DFT results

At the r2SCAN level, BaTa2Se2S4 (Cm) (at 1 GPa) shows a reciprocal of the direction-averaged inverse hole effective mass of 0.515 m0.
According to r2SCAN, RaSrSTe (R3m) has an incompressibility of 37 GPa.
At the r2SCAN+rVV10 level, GaInB6N8 (Pmm2) (at 1 GPa) shows a calculated direct band gap of 1.143 eV.
According to PBEsol, CrC (Fm-3m) has a θD from elastic constants of 764.3 K.
According to SOGGA, Ba4Zn6TlGaSn8 (I-42m) has an average DOS within approximately ±0.4 eV of the Fermi level of 0.292 states/eV per atom.
According to PBEsol, Na3SiTe3 (C2/m) has an electron effective mass of 0.38 m0.
According to SOGGA11, the V-Pt-Zn compound V2Pt3Zn (P4/mmm) has an atomic volume of 14.5 Å3/atom.
According to r2SCAN, the Mn-Co-Pb compound Mn3Co4Pb (P4/mmm) (on the lattice of Mn3Co4Ge) has an average DOS within approximately ±0.2 eV of the Fermi level of 0.677 states/eV per atom, a spin polarization P close to the Fermi level of 74.94 % and a maximum local spin moment of 3.208 μB.
According to HSE06, NaInSbH (P63mc) (on the lattice of NaInAsH) has a calculated bandgap of 1.13 eV.
According to PBEsol, thortveitite (scandium disilicate) (C2/m) (at 7.5 GPa) has an electron effective mass of 1.85 m0.
At the GW (G0W0 from r2SCAN) level, Sr3Sc2O6 (strontium scandium oxide) (I4/mmm) (+2.25% shear strain between [100] and [001]) shows a calculated direct band gap of 4.069 eV.
At the r2SCAN level, BiNbO4 (I41/amd) (remark: doubtful: two programs disagree under PBEsol) shows a formation energy of -2.23 eV atom⁻¹.
According to N12, TaVP2O10 (P4mm) (at 2 GPa) has an atomic volume of 11.3 Å3/atom.
According to GW (G0W0 from r2SCAN), SnSi3O8 (Cmmm) has a calculated direct band gap of 6.181 eV.
According to PBEsol, CaB2Se4 (I4/m) (on the lattice of CaB2S4) has an electron effective mass of 0.70 m0.
At the PBEsol level, the Mg-Zn-Al compound Mg2ZnAl (P21/m) (P21/m order with 0% unlike pairs) shows an atomic volume of 18.6 Å3/atom.
At the RPA@r2SCAN level, Zr2Mo2C3 (zirconium molybdenum carbide) (R-3m) shows a formation energy of -0.29 eV atom⁻¹.
According to PBEsol, Ca2TeF2 (P-3m1) (remark: without LO-TO splitting) has a highest Γ-point phonon frequency of 302 1/cm.
According to PBEsol, KMgPO4 (P21/c) has an ε(0) of 6.7.
According to HSE06, ZnPo (P63mc) has a lowest zone-centre optic mode frequency (negative when imaginary) of 30.25 1/cm.
At the r2SCAN+D3(BJ) level, TaSn2SSe5 (P3m1) (-0.75% biaxial strain in the (0001) plane) shows an average DOS within approximately ±0.2 eV of the Fermi level of 0.258 states/eV per atom, an elastic strain energy of 1.342 meV per atom and a mean biaxial stress (tension positive) of -1.180 GPa.
According to PBEsol, Hf2OCl5 (I4/mmm) has a formation energy of -1.99 eV atom⁻¹.
At the r2SCAN level, LaYAl2O6 (Imm2) (-0.8% uniaxial strain along [100]) shows a length of lattice vector a of 5.254 Å, a b lattice parameter of 7.500 Å, a lattice parameter c of 5.323 Å, a volumetric mass density of 5.981 g/cm3, a mean NN distance of 1.980 Å and a shortest Al–neighbor distance in the first coordination shell of 1.886 Å.
At the TASK level, post-perovskite MgGeO3 (Cmcm) (+1% biaxial strain in the (001) plane) shows a calculated bandgap of 4.51 eV. As measured, unstrained MgGeO3 (Pbca) has an optical gap of 5.68 eV (polycrystal, 295 K, diffuse reflectance).